HSE06@PBE gives the (10-10) facet of 6H-zinc(II) sulfide (thickness t = 7.5 Å) a computed smallest direct gap of 2.197 eV. As measured, bulk ZnS (6H, P63mc) has a band gap of 3.84 eV.
HSE06@PBE gives a nanosheet of S1 Se1 Sn1 (#8) (1 layer thick) a computed smallest direct gap of 1.622 eV.
PBE+D3(BJ) gives a sheet of BiSbSTe2 (R3m) (3 layers) (remark: doubtful: the gap is so narrow that the bands may be crossed or inverted) a computed smallest direct gap of 0.072 eV.
GGA-PBE gives the (010) facet of As2 In4 N1 P1 (#8) (thickness t = 10.3 Å) a computed smallest direct gap of 0.536 eV.
r²SCAN predicts that the (010) facet of α-lead difluoride (thickness t = 3.9 Å) has a computed smallest direct gap of 5.271 eV. Experimentally, bulk PbF2 (CaF2 type, Fm-3m) has a band gap of 5.0 eV (approximate).
HSE06@PBE gives B1 yttrium mononitride a computed smallest direct gap of 1.735 eV. In experiments on YN (Fm-3m), the smallest direct gap is 1.45 eV (powder, optical absorption edge).
optB88-vdW predicts that a sheet of PdSeO3 (P21/m) (1 layer) has a computed smallest direct gap of 1.192 eV.
HSE06 predicts that the (11-20) facet of Al1 N2 Sc1 (#156) (thickness t = 5.0 Å) has a computed smallest direct gap of 2.753 eV.
LDA gives the (11-20) facet of 2H-germanium (H-capped slab of thickness 10.0 Å) a computed smallest direct gap of 1.285 eV.
PBE0@PBE gives the (110) facet of rocksalt barium sulphide (thickness t = 17.8 Å) a computed smallest direct gap of 3.442 eV. Experimentally, bulk BaS (NaCl type, Fm-3m) has a smallest direct gap of 3.94 eV (single crystal, 2 K, direct gap at X point).
LDA predicts that a nanosheet of S1 Se1 W1 (#164) (1 layer thick) has a computed smallest direct gap of 1.889 eV. As measured, S1 Se1 W1 (alloy, P63/mmc) has an optical gap of 1.77 eV (1 layer, micro-photoluminescence peak).
GGA-PBEsol gives the (100) facet of Al1 As3 In2 (#44) (thickness t = 4.2 Å) a computed smallest direct gap of 1.703 eV.
LDA predicts that a nanosheet of In1 Sc1 Se3 (#156) (1 layer thick) has a computed smallest direct gap of 0.667 eV.
HSE06@PBE predicts that Ge1 S1 Se1 Sn1 (#26) has a computed smallest direct gap of 1.371 eV.
GGA-PBEsol gives the (001) facet of monoclinic aluminium niobate (thickness t = 18.5 Å) a computed smallest direct gap of 3.342 eV.
PBE0@PBE gives beta-Ga2Se3 (Cc) a computed smallest direct gap of 2.668 eV. Experiment gives it a band gap of 1.98 eV (β, 300 K, electrical).
PBE+D3(BJ) gives a nanosheet of α-magnesium dichloride (number of layers: 3) a computed smallest direct gap of 5.851 eV. In experiments on bulk MgCl2 (R-3m), the band gap is 9.2 eV.
PBE0@PBE gives HfOS (P213) a computed smallest direct gap of 5.571 eV.
r²SCAN gives MgZn2O3 (Imm2) a computed smallest direct gap of 1.987 eV. Measurements on MgZn2O3 (alloy, P63mc) find a band gap of 3.99 eV (film, optical transmission).
LDA predicts that the (010) facet of Al1 As4 Ga3 (#8) (thickness t = 7.9 Å) has a computed smallest direct gap of 1.603 eV. Experiment gives Ga0.75Al0.25As (alloy, F-43m) a band gap of 1.81 eV (film, 300 K, direct, reflectivity).
HSE06 predicts that the (11-20) surface of MgGeN2 (P3m1) (11.2 Å film) has a computed smallest direct gap of 1.857 eV. In the lab, MgGeN2 (Pna21) shows a band gap of 4.28 eV (film, optical transmittance).
PBE+D3(BJ) predicts that a sheet of LaScTe3 (P3m1) (1 layer) has a computed smallest direct gap of 1.198 eV.
vdW-DF2 predicts that the (100) facet of hafnium germanate (#65) (thickness t = 9.7 Å) has a computed smallest direct gap of 0.563 eV.
PBE+D3 predicts that the (11-20) facet of Ge3 Si1 (#160) (H-capped slab of thickness 7.9 Å) has a computed smallest direct gap of 1.324 eV.
r²SCAN+D3(BJ)-ATM predicts that the (001) facet of hafnium titanate (#13) (thickness t = 10.2 Å) has a computed smallest direct gap of 3.202 eV.
r²SCAN gives the (100) surface of InGa2As3 (I-4m2) (6.2 Å film) a computed smallest direct gap of 1.066 eV.
PBE0@PBE gives a nanosheet of antimony(III) sulfide (#62) (1 layer thick) a computed smallest direct gap of 2.552 eV. When bulk Sb2S3 (Pnma) is measured, the smallest direct gap is 1.72 eV (single crystal, optical absorption).
r²SCAN+D3(BJ) predicts that the (100) facet of Bi1 I1 O2 Sr1 (#63) (thickness t = 5.9 Å) has a computed smallest direct gap of 3.144 eV.
GGA-PBEsol gives Ca4 O1 P1 Sb1 (#107) a computed smallest direct gap of 1.215 eV.
HSEsol gives calcium metavanadate (#12) a computed smallest direct gap of 4.313 eV.
HSE06 gives a nanosheet of Mo2 Se1 Te3 (#31) (1 layer thick) a computed smallest direct gap of 1.644 eV.
HSE06@PBE gives the (0001) facet of Ge1 Si1 (#194) (H-capped slab of thickness 19.3 Å) a computed smallest direct gap of 1.448 eV.